At the PBEsol level, Ti₂Au₂AlTl [P4̄m2] shows a volume per atom of 19.6 Å³ per atom.
According to rev-vdW-DF2, Mo₃NbSe₈ [P6̄m2] has a volume per atom of 20.7 Å³ per atom.
According to r²SCAN+rVV10, InNbP₂O₈ [C2/m] (at a pressure of 9 GPa) (remark: doubtful: it relaxed to a cell whose proportions differ from the given one's by over 8%) has a volume per atom of 11.2 Å³ per atom.
According to MACE-MPA-0 (machine-learned potential), InAl₃Sb₂As₂ [R3m] ((0001) plane strained biaxially by -0.75%) has a volume per atom of 27.5 Å³ per atom.
According to MACE-MPA-0 (machine-learned potential), Hf6CoSe2 [P-62m] (+1.6% uniaxial strain along [1-100]) has a volume per atom of 19.0 Å³ per atom.
At the PBEsol level, Ca₂LaIn₉ [I4/mmm] (I4/mmm ordering, 67% unlike pairs) shows a volume per atom of 25.3 Å³ per atom.
According to r2SCAN, W2C [P-31m] has a volume per atom of 12.5 Å³ per atom.
According to PBEsol, Ag₂Cu₃NiSn₂ [Pm] has a volume per atom of 15.0 Å³ per atom.
According to PBEsol, MoTiCSi [R3m] (at a pressure of 3 GPa) has a volume per atom of 12.6 Å³ per atom.
According to HISS, PtPd2Zn6 [C2/m] (-0.75% biaxial strain in the (001) plane) has a volume per atom of 14.1 Å³ per atom.
At the r²SCAN+rVV10 level, CuP₂MoSe₆ [C2] shows a volume per atom of 22.8 Å³ per atom.
According to PBEsol, MnAu2Ga [Pmmm] has a volume per atom of 15.8 Å³ per atom.
As measured, CO2 (Pa-3) has a volume of 14.82 Å³/atom (150 K, diffraction). According to rev-vdW-DF2, carbon dioxide [P4₂/mnm] has a volume per atom of 14.2 Å³ per atom.
According to PBEsol, In₂AlAsSb₂ [F222] has a volume per atom of 24.0 Å³ per atom.
According to r2SCAN, Sr2LiAgP2 [Pmm2] has a volume per atom of 23.1 Å³ per atom.
At the HSE06 level, Ba₂BiI [R3̄m] shows a volume per atom of 47.4 Å³ per atom.
According to PET-OMat-S (machine-learned potential), Sr₂LiAgIn₄Sn₂ [Amm2] has a volume per atom of 27.5 Å³ per atom.
At the PBEsol level, Co2Pd3Mn4 [C2/m] shows a volume per atom of 13.0 Å³ per atom.
According to r2SCAN, LaCoPb₆ [P4/mmm] has a volume per atom of 29.5 Å³ per atom.
At the r2SCAN level, In4B2As5Sb [P3m1] shows a volume per atom of 24.5 Å³ per atom.
At the PBEsol level, calcium hexafluorosilicate [R3̄] shows a volume per atom of 14.0 Å³ per atom.
At the r²SCAN+D3(BJ) level, AlSBr [P21/m] shows a volume per atom of 26.4 Å³ per atom.
At the WC level, Na2InAlTe4 [I-4] shows a volume per atom of 35.3 Å³ per atom.
At the SevenNet-l3i5 (machine-learned potential) level, Co₂Ni₂CuRu₂ [Pm] shows a volume per atom of 12.0 Å³ per atom.
When C10H6Cl2N2S2 (P-1) at ambient pressure is measured, the volume is 12.72 Å³/atom (153 K, diffraction). At the PBEsol+D3(BJ) level, C₁₀H₆Cl₂N₂S₂ [P1̄] (at a pressure of 2 GPa) shows a volume per atom of 10.5 Å³ per atom.
At the MACE-MPA-0 (machine-learned potential) level, Ru₄Cu₅Al₃ [P3m1] shows a volume per atom of 13.1 Å³ per atom.
According to BEEF-vdW, MoSi3C4 [Amm2] (at 6 GPa) has a volume per atom of 10.9 Å³ per atom.
According to r²SCAN+D4, Na₃LiO₄ [Amm2] (remark: doubtful: it relaxed to a cell whose proportions differ from the given one's by over 8%) has a volume per atom of 13.1 Å³ per atom.
According to GFN1-xTB (tight binding), CSi4 [Imm2] has a volume per atom of 17.1 Å³ per atom.
At the PBEsol level, Ti3TaC2N2 [R-3m] shows a volume per atom of 9.9 Å³ per atom.
According to r2SCAN, chalcopyrite magnesium silicon arsenide has a volume per atom of 23.4 Å³ per atom.
According to SevenNet-l3i5 (machine-learned potential), ScTi₂Cr₃ [P4/mmm] ((001) plane strained biaxially by +1.2%) has a volume per atom of 15.2 Å³ per atom.